Computed values

| Compound | Space group | Case | Functional | Remark | Result | lab value |
|---|---|---|---|---|---|---|
| C10H16N4O4 | P2_1/c, #14 | at p = 2 GPa | PET-OMat-S+D3(BJ) (machine-learned potential) | - | volume 8.5 Å³ per atom | C10H16N4O4 (P21/c) at ambient pressure: volume 8.65 Å³/atom (100 K, diffraction) |
| C6H6IP | P2_1/m, #11 | - | r2SCAN+D3(BJ) | - | volume 13.4 Å³ per atom | - |
| SrMn2Al9 | P6/mmm, #191 | - | PET-OMat-S (machine-learned potential) | doubtful: it relaxed to a cell whose proportions differ from the given one's by over 8% | lowest optical phonon at the zone centre (negative if imaginary) -61.76 cm⁻¹ | - |
| ZrTiSnS6 | R-3, #148 | R-3 site ordering, fraction of unlike pairs = 0% | rev-vdW-DF2 | - | energy of formation -1.17 eV per atom | - |
| carbon ditelluride | Pnma, #62 | - | BEEF-vdW | - | volume 46.2 Å³ per atom | - |
| Sc3AuO6 | P-1 | - | PBEsol | - | energy of formation -2.78 eV per atom | - |
| Cd6MgZnS6Se2 | Fmm2, #42 | +2.4% biaxial strain parallel to (010) | PET-MAD-S 1.6 (machine-learned potential) | - | energy relative to the unstrained cell 8.120 meV/atom; mean in-plane stress, positive in tension 2.170 GPa | - |
| HfTiLiCuSn4 | Pmm2, #25 | - | AM05 | - | calculated band gap 0.00 eV | - |